- ThCs2Br2Cl3I in Fmm2: MACE-MPA-0 (machine-learned potential) volume 43.5 Å3/atom
- ZnNiIrNb in I-4m2: DFT-PBEsol volume 13.7 Å3/atom
- CaAl2As2 in R-3m: DFT-PBEsol volume 22.9 Å3/atom
- Nb3Ru in Fm-3m, at 10 GPa: HISS volume 15.7 Å3/atom
- Ba4GeP in P4/mmm: DFT-r2SCAN volume 40.4 Å3/atom
- BaInGa3 in I-4m2, +2% biaxial strain in the (001) plane: PET-MAD-S 1.6 (machine-learned potential) volume 24.8 Å3/atom
- TaInO4 in Cmmm, +1.5% biaxial strain in the (001) plane: DFT-r2SCAN volume 12.7 Å3/atom [measured: unstrained TaInO4 (P2/c): volume 11.98 Å³/atom (diffraction)]
- Ba3OS2 in P-3m1: DFT-r2SCAN volume 28.7 Å3/atom
- SnAl3La2 in Pmm2: r²SCAN+D3(BJ) volume 25.8 Å3/atom
- TiW4Ta2 in R-3m: DFT-r2SCAN volume 16.4 Å3/atom
- Al2In5P4As3 in R3m, +1.6% biaxial strain in the (0001) plane: GFN1-xTB (tight binding) volume 25.5 Å3/atom
- SrCaCu2As2 in P-3m1: DFT-r2SCAN volume 21.0 Å3/atom